{"compound": "ReMo3S8", "space_group": "Pmm2", "method": "GFN1-xTB (tight binding)", "remark": "doubtful: it relaxed to a cell whose proportions differ from the given one's by over 8%", "volume [Å³/atom]": 17.7}
{"compound": "Hf2Ti3C2N3", "space_group": "Imm2", "method": "r²SCAN", "volume [Å³/atom]": 10.7}
{"compound": "Ge2Sb2Se2Te3", "space_group": "Cm", "system": "-1.2% biaxial strain parallel to (001)", "method": "GGA-PBEsol", "volume [Å³/atom]": 27.5}
{"compound": "VGeSn", "space_group": "Fdd2", "method": "AM05", "volume [Å³/atom]": 17.0}
{"compound": "Mg3PH3", "space_group": "Pm-3m", "method": "PET-OMat-S (machine-learned potential)", "volume [Å³/atom]": 16.0}
{"compound": "In2ZnSe4", "space_group": "Fd-3m", "method": "r²SCAN", "volume [Å³/atom]": 24.9, "lab value": "In2ZnSe4 (I-4): volume = 26.60 Å³/atom (diffraction)"}
{"compound": "rock-salt GaN", "space_group": "Fm-3m", "method": "r²SCAN", "volume [Å³/atom]": 9.4, "lab value": "GaN (P63mc): volume = 11.52 Å³/atom (diffraction)"}
{"compound": "Pb3SiS8", "space_group": "R-3m", "method": "PET-MAD-S 1.6 (machine-learned potential)", "volume [Å³/atom]": 24.6}
{"compound": "Co9Ta2Ti", "space_group": "P4/mmm", "system": "at 2.5 GPa", "method": "LAK", "volume [Å³/atom]": 11.9}
{"compound": "ZnTe", "space_group": "F-43m", "system": "-1% biaxial strain in the (001) plane", "method": "PET-OMat-S (machine-learned potential)", "volume [Å³/atom]": 29.3, "lab value": "unstrained ZnTe (F-43m): volume = 28.22 Å³/atom (diffraction)"}
{"compound": "ordered W0.25Mo0.75S1.5Se0.5", "space_group": "Pm", "system": "+0.5% uniaxial deformation along [010]", "method": "PET-OMat-S+D3(BJ) (machine-learned potential)", "volume [Å³/atom]": 18.1}
{"compound": "MoZrN2", "space_group": "P-3m1", "system": "25% unlike-species pairs, P-3m1 ordering", "method": "GGA-PBEsol", "volume [Å³/atom]": 10.8}
{"compound": "Sb2S3", "space_group": "R-3m", "method": "SevenNet-l3i5+D3(BJ) (machine-learned potential)", "volume [Å³/atom]": 23.0, "lab value": "Sb2S3 (Pnma): volume = 24.25 Å³/atom (diffraction)"}
{"compound": "InSe", "space_group": "Pnnm", "method": "PET-OMAD-S (machine-learned potential)", "volume [Å³/atom]": 25.6}
{"compound": "Pt3Cs2S2Se2", "space_group": "Fmm2", "method": "SevenNet-l3i5 (machine-learned potential)", "volume [Å³/atom]": 30.2}
{"compound": "RuNiSi2", "space_group": "P4/mmm", "system": "at 3 GPa", "method": "PET-OMat-S (machine-learned potential)", "volume [Å³/atom]": 11.8}
{"compound": "AlYO3 perovskite", "system": "+1% uniaxial deformation along [001]", "method": "PET-OMat-S (machine-learned potential)", "volume [Å³/atom]": 10.5, "lab value": "unstrained AlYO3 (P63/mmc): volume = 12.34 Å³/atom (diffraction)"}
{"compound": "AlZr2C MAX phase", "system": "at 3 GPa", "method": "GGA-PBE", "volume [Å³/atom]": 17.0}
{"compound": "Ga2Al2N3Sb", "space_group": "Pm", "method": "GGA-PBEsol", "volume [Å³/atom]": 14.7}
{"compound": "L21 SnFeRu2", "method": "AM05", "volume [Å³/atom]": 14.4, "lab value": "volume = 14.91 Å³/atom (diffraction)"}
{"compound": "ordered Sn2.5Ge0.5C2", "space_group": "R3m", "system": "at 10 GPa", "method": "r²SCAN", "volume [Å³/atom]": 16.9}
{"compound": "cubic BAs", "space_group": "F-43m", "method": "LDA", "volume [Å³/atom]": 13.4, "lab value": "volume = 13.63 Å³/atom (diffraction)"}
{"compound": "Ir2RuTiSi8", "space_group": "P2/m", "system": "at 4 GPa", "method": "r²SCAN", "volume [Å³/atom]": 15.1}
{"compound": "Nb4CN3", "space_group": "Pmn21", "method": "GGA-PBE", "volume [Å³/atom]": 10.8}
{"compound": "CsNa2CuSe2", "space_group": "P4mm", "method": "GGA-PBEsol", "volume [Å³/atom]": 30.4}
{"compound": "cotunnite-type SrH2", "space_group": "Pnma", "system": "-2.4% biaxial strain parallel to (001)", "method": "GGA-PBE", "volume [Å³/atom]": 14.5, "lab value": "unstrained SrH2 (Pnma): volume = 14.93 Å³/atom (293 K, diffraction)"}
{"compound": "Ga5CoTi", "space_group": "P4/mmm", "method": "MACE-MPA-0 (machine-learned potential)", "volume [Å³/atom]": 15.2}
{"compound": "NiAs-type NbS", "system": "+2% biaxial strain parallel to (0001)", "method": "CHGNet 0.3.0 (machine-learned potential)", "volume [Å³/atom]": 15.9, "lab value": "unstrained NbS (P63/mmc): volume = 15.42 Å³/atom (diffraction)"}
{"compound": "SnGeSb2Te5", "space_group": "Cm", "system": "+1% uniaxial deformation along [001]", "method": "LDA", "volume [Å³/atom]": 31.1}
{"compound": "VTi2Hf2N5", "space_group": "R-3m", "system": "-4.5% uniaxial deformation along [11-20]", "method": "GGA-PBE", "volume [Å³/atom]": 10.0}
{"compound": "HfSe2", "space_group": "P42/nmc", "method": "GGA-PBE", "volume [Å³/atom]": 23.9}
{"compound": "MoSi2-type Au2Al", "space_group": "I4/mmm", "method": "PBEsol+D3(BJ)", "volume [Å³/atom]": 15.8}